Computed values

crystal  space group  system  method  remark  result  measured
Ni-Au-In compound NiAuIn₂  #164  -  r2SCAN meta-GGA  -  volumetric mass density 10.24 g/cm³; energy relative to the most stable decomposition products 31 meV atom⁻¹; E_coh 3.44 eV atom⁻¹; total DOS at the Fermi energy 0.40 per eV per atom  -
SnPd₂₃Sb₁₂Te₁₂  #146  -  r2SCAN meta-GGA  -  V/N 22 A^3/atom  -
HfTiN (hafnium titanium nitride)  #74  slab: large  r2SCAN meta-GGA  −2.87 eV on another face  E_ads(F) from r2SCAN -2.617 eV  -
MgW₂O₆ (magnesium tungsten oxide)  #31  -  r2SCAN+U  -  E_f -2.3 eV atom⁻¹  -
Rb₃SbS₃  #198  -  r2SCAN meta-GGA  -  G 8 GPa; E 20 GPa  -
FeTiO₃ (iron titanium oxide)  #9  neutral O monovacancy  r2SCAN+U  -  vacancy-induced Δμ_tot 0.00 μB  -
rocksalt LaS  -  -  DFT (PBEsol)  -  E_f -2.2 eV atom⁻¹  formation enthalpy -2.45 eV/atom (298 K, solution calorimetry)
ordered TiGe₀.₅Si₁.₅ (1 1 3) surface  #59  -  r2SCAN meta-GGA  -  surface formation energy 1.5 J/m²  -
DyFe₅B₂ (dysprosium iron boride)  #71  -  r2SCAN meta-GGA  -  volumetric mass density 8.21 g/cm³; energy relative to the most stable decomposition products 24 meV atom⁻¹; total DOS at the Fermi energy 0.37 per eV per atom  -
Hf-Zn compound HfZn  #221  -  r2SCAN+rVV10  -  magnetic moment per atom 0.0 μ_B/atom  -
MgGeP₂ (1 1 0) surface  #122  -  r2SCAN meta-GGA  on (110), next to Mg and P  activation barrier Ea for H₂(ads) dissociation calculated with the r2SCAN functional 0.69 eV; r2SCAN activation energy for H₂ dissociation from the gas phase 0.547 eV; r2SCAN dissociative adsorption energy of H₂ (adjacent fragments) 0.48 eV; ETS for H₂ dissociation in r2SCAN 0.55 eV  -
rhodochrosite (MnCO₃)  #167  -  r2SCAN+U  -  V/N 10 A^3/atom  volume 10.32 Å³/atom (diffraction)
BeTb₃₂Po₃₁  #221  -  r2SCAN+rVV10  -  E_f -1.1 eV atom⁻¹  -
Y₂Pd₂Ge₃ (yttrium palladium germanide)  #63  -  r2SCAN meta-GGA  -  bulk elastic modulus 112 GPa  -
Sr-Cu-Al compound SrCu₂Al₉  #141  -  r2SCAN meta-GGA  -  E_f -0.2 eV atom⁻¹  -
PtLaSbO₆  #149  -  HSE06 hybrid DFT  -  calculated smallest valence-to-conduction band separation at the same k-point 4.28 eV  -